Computed values

With PBEsol+DMFT at 600 K, paramagnetic, we obtain for ClO₃Sr₂V (space group No. 129) (double counting: following, kelvin: 600) an E_g (DMFT, paramagnetic) of 0.6 eV, a largest dynamically screened local magnetic moment along a single axis in the paramagnetic phase (DMFT) of 1.9 Bohr magnetons and a maximum instantaneous local moment along a single axis (DMFT) of 2.14 Bohr magnetons.

With PBEsol+DMFT at 600 K, we obtain for AlCrF₆ (space group No. 148) (double counting: following, kelvin: 600) a magnetic-ion contribution to the states at the poorer edge of the DMFT gap (0 if there is no gap or a wide band sets it) of 87 % and an average long-lived magnetic moment of the Cr atoms from DMFT of 2.9 Bohr magnetons.

Calculations on CoO₄Pt₃ (space group No. 15) with r2SCAN+U yield a volume per atom of 11.8 Å^3/atom.

Calculations on AgCl₂Cs (space group No. 123) with r2SCAN yield a volume per atom of 39.5 Å^3/atom. In experiments on AgCl2Cs (Cmcm), the volume is 29.84 Å³/atom (diffraction).

With r2SCAN, we obtain for Rb4O15 (space group P1) a volume per atom of 17.4 Å^3/atom.

Calculations on H₄VZr (space group No. 123) with r2SCAN yield a maximum on-site magnetic moment of 1.43 Bohr magnetons, a μ_0M_s of 0.47 T, a Fermi-level spin polarization magnitude of 1 % and an energy by which FM order is favored over the best competing order of 83 meV per magnetic atom.

Calculations on double perovskite Ba₂MgO₆U with HSE06 yield a calculated energy gap of 4.04 eV.

Calculations on HfMn₄Ta (space group No. 216) with r2SCAN yield a magnetic moment per atom of 0.00 μB per atom.

With r2SCAN+rVV10, we obtain for chalcopyrite As₂CdSn a ΔH_f of -0.18 eV per atom. When As2CdSn (I-42d) is measured, the formation enthalpy is -60.7 kJ/mol.

With r2SCAN+rVV10, we obtain for NaPRh (space group No. 129) a ΔH_f of -0.67 eV per atom.

With r2SCAN, we obtain for CaFe₃O₁₂Tc₄ (space group No. 204) a magnetic moment per atom of 0.00 μB per atom.

Calculations on B₂H₆Li (space group No. 3) with PBE yield a density of 0.67 g/cm^3, a formation energy with respect to competing phases of 67 meV atom⁻¹ and an E_coh per atom of 3.29 eV per atom.

Calculations on EuNi2Ru2B4 (space group P42) with PBE yield a modulus of elasticity in shear of 102 GPa and an elastic modulus (E) of 260 GPa.

With DD-r2SCANH with spin-orbit coupling, we obtain for tetragonal BaMoO₄ a calculated energy gap of 7.05 eV. When it is measured, the optical gap is 4.43 eV (at an unstated temperature, by optical absorption, on a single crystal).

Calculations on Hg3PtO2Br2 (space group C2/c) with HSE06 yield a calculated minimum direct band gap of 1.74 eV.

Calculations on Cu₃S₃Sc (space group No. 148) with DD-r2SCANH with spin-orbit coupling yield an energy by which the lowest direct gap exceeds the band gap with the DD-r2SCANH functional of 0.20 eV.

With HSE06, we obtain for O₈ScTaZr₂ (space group No. 121) a calculated minimum direct band gap of 5.79 eV.

With r2SCAN, we obtain for UNi2Ge2 (space group I4/mmm) a magnetic moment per atom of 0.00 μB per atom.

With r2SCAN+rVV10, we obtain for Li2FeN2 (space group Ibam) a K_0 of 87 GPa.

With PBE with spin-orbit coupling in second variation, we obtain for CrF₄K (space group No. 123) a GGA-PBE orbital moment μ_L of the atom with the largest local moment of -0.042 Bohr magnetons.

With r2SCAN+U, we obtain for GaKMn₂O₆ (space group No. 63) (remark: the magnetic order is undecided) a maximum on-site magnetic moment of 2.69 Bohr magnetons, a μ_0M_s of 0.50 T and an energy by which FM order is favored over the best competing order of 0.0 meV per magnetic atom.

With PBE, we obtain for B₂Co₇Fe₈Mn₂ (space group No. 65) a maximum on-site magnetic moment of 2.82 Bohr magnetons, a μ_0M_s of 2.11 T, a Fermi-level spin polarization magnitude of 37 % and an energy by which FM order is favored over the best competing order of 60 meV per magnetic atom.

With r2SCAN, we obtain for Sr2Ni2O5 (space group Pbam) a density of 5.67 g/cm^3, a formation energy with respect to competing phases of 59 meV atom⁻¹, an E_coh per atom of 4.97 eV per atom and a N(E_F) of 0.19 per eV per atom.

Calculations on C₆Cl₈Mg₃Na₂ (space group No. 12) with r2SCAN+rVV10 yield a volume per atom of 18.4 Å^3/atom.

With r2SCAN+U, we obtain for Ba₄FeO₅ (space group No. 71) a magnetic moment per atom of 0.00 μB per atom.

Calculations on O₄PdSb (space group No. 65) with r2SCAN yield a maximum on-site magnetic moment of 0.49 Bohr magnetons, a μ_0M_s of 0.00 T, a Fermi-level spin polarization magnitude of 0.0 % and an energy by which FM order is favored over the best competing order of -18 meV per magnetic atom.

With HSE06, we obtain for ilmenite-type CaO₃Pb (space group No. 148) a calculated minimum direct band gap of 3.06 eV and a calculated electronic band gap E_g with SOC included of 2.84 eV.

With HSE06, we obtain for AsK (space group No. 19) a calculated energy gap of 1.37 eV.

Calculations on Ni₂PSiTa₂ (space group No. 26) with PBE yield a magnetic moment per atom of 0.00 μB per atom.

With HSE06, we obtain for CaN₄P₂ (space group No. 40) a calculated minimum direct band gap of 6.03 eV.

Calculations on Pd6Tl2B (space group Fm-3m) with PBE yield a ΔH_f of -0.29 eV per atom.

With PBE, we obtain for 1T-S₂Zr (space group No. 164) a magnetic moment per atom of 0.00 μB per atom.